First-principles data

Crystal, Space group, Method, ρ [g/cc], Mean nearest-neighbor separation [angstrom], a-axis lattice constant [angstrom], Mean distance d_avg of the 8 nearest atoms from the In site [angstrom], experiment
cubic LiRuIn₂, "Fm3̄m, no. 225", DFT-PBEsol, 8.475, 2.780, 6.420, 2.780, a = 6.439 Å (diffraction)